First-principles data

HSE06 run on rhombohedral KLaTe2 [R-3m] finished: calculated band gap = 2.2 eV
r2SCAN run on tetragonal AcO4V [I41/amd] finished: magnetic moment = 0.0 μB/atom
PBEsol run on rhombohedral CsN5Zr4 [R-3m] finished: volume = 14 Å³/atom
r2SCAN+U run on monoclinic Nb2O53Ti24 [C2] finished: density = 4.01 g/cm³, energy above competing phases = 35 meV/atom
r2SCAN run on monoclinic LaMoO6Sb [P21/c] finished: shear modulus = 27 GPa, Young's modulus = 66 GPa
r2SCAN run on trigonal Pb3Rh8Sc6 [P-3m1] finished: bulk modulus = 128 GPa
r2SCAN run on cubic C4UZr3 (100) surface [I4132] (remark: on (100), N next to Zr, H to C and Zr) finished: barrier to splitting adsorbed NH3 in r2SCAN = 0.68 eV, transition-state energy for splitting NH3 in r2SCAN = -0.15 eV
r2SCAN run on tetragonal Al4Au2Ti3 [I4/mmm] finished: magnetic moment = 0.0 μB/atom
r2SCAN run on ilmenite-type MgSnO3 [R-3], (10-14) surface finished: surface energy = 1.3 J/m2
r2SCAN run on hexagonal NiZn2 (11-20) surface [P-62m], spin polarization neglected finished: surface energy = 1.3 J/m2
r2SCAN+rVV10 run on tetragonal Mg34SiTe36 (100) surface [P-4m2] (remark: perhaps lowered by a distortion) finished: surface energy = 0.6 J/m2
r2SCAN run on antiperovskite Ca3OPb finished: volume = 23 Å³/atom [lab value: volume 22.77 Å³/atom (diffraction)]
r2SCAN+rVV10 run on In2IBr [Amm2] finished: formation energy = -0.6 eV/atom
r2SCAN+rVV10 run on trigonal CHf2N4 [P-3m1] finished: density = 8.28 g/cm³, energy above competing phases = -34 meV/atom, cohesive energy = 7.12 eV/atom
r2SCAN+rVV10 run on hexagonal bismuth(III) selenide [P63mc] finished: volume = 29 Å³/atom [lab value: Bi2Se3 (R-3m): volume 28.38 Å³/atom (diffraction)]
HSE06 run on orthorhombic beryllium hydrogen carbonate [C2221] finished: calculated least direct gap = 7.93 eV